First-principles data

[DFT (PBEsol)] tetragonal CuAuSn (I4/mmm), biaxially strained by +2% in the (001) plane: cell volume per atom = 18.1 Å^3/atom
[CAM-B3LYP] SrLaFeSnO6 (Pc) (remark: not the ground state): cell volume per atom = 12.8 Å^3/atom
[AM05] tetragonal AgInSe2 (silver indium selenide) (P42/m): cell volume per atom = 34.7 Å^3/atom; vs expt.: AgInSe2 (I-42d): volume 27.00 Å³/atom (diffraction)
[r2SCAN meta-GGA] tetragonal Be8CoIrAl2 (P-4m2), -1% uniaxial deformation along [100]: cell volume per atom = 9.0 Å^3/atom
[PET-OMAD-S (machine-learned potential)] orthorhombic LuScNb2Si2 (Pmma): cell volume per atom = 18.7 Å^3/atom
[MACE-MPA-0 (machine-learned potential)] hexagonal Ca3Au2AgTl3 (P-62m), biaxially strained by -1.5% in the (0001) plane: cell volume per atom = 25.3 Å^3/atom
[r²SCAN+D3(BJ)-ATM] orthorhombic Ge2C3 (Imma): cell volume per atom = 12.3 Å^3/atom
[r²SCAN+D3(BJ)] monoclinic MgGeO3 (magnesium metagermanate) (P21/m), -3% uniaxial deformation along [010]: cell volume per atom = 11.6 Å^3/atom; vs expt.: unstrained MgGeO3 (C2/c): volume 10.88 Å³/atom (293 K, diffraction)
[HSE06 hybrid DFT] triclinic BaAg2SnSe3Te (P1): cell volume per atom = 30.3 Å^3/atom
[MS-B86bl] YAu2GaAl (P4/nmm): cell volume per atom = 19.6 Å^3/atom
[MACE-MPA-0 (machine-learned potential)] monoclinic BaMnAs2O8 (C2/m): cell volume per atom = 15.1 Å^3/atom
[CHGNet 0.3.0 (machine-learned potential)] hexagonal HgTe (mercury telluride) (P63/mmc), P = 2 GPa (remark: doubtful: it relaxed to a cell whose proportions differ from the given one's by over 8%): cell volume per atom = 35.2 Å^3/atom; vs expt.: HgTe (F-43m) at ambient pressure: volume 34.01 Å³/atom (diffraction)
[DFT (PBEsol)] rhombohedral In2ScB2N5 (R3m): cell volume per atom = 11.3 Å^3/atom
[DFT (PBEsol)] CaMn2As2 (P-3m1) (remark: not the ground state): cell volume per atom = 18.1 Å^3/atom
[r²SCAN+D3(BJ)] triclinic TiSOCl6 (P-1): cell volume per atom = 24.3 Å^3/atom
[rev-vdW-DF2] monoclinic C2H6Cd (P21/c), P = 6 GPa: cell volume per atom = 8.0 Å^3/atom; vs expt.: C2H6Cd (P21/c) at ambient pressure: volume 11.16 Å³/atom (150 K, diffraction)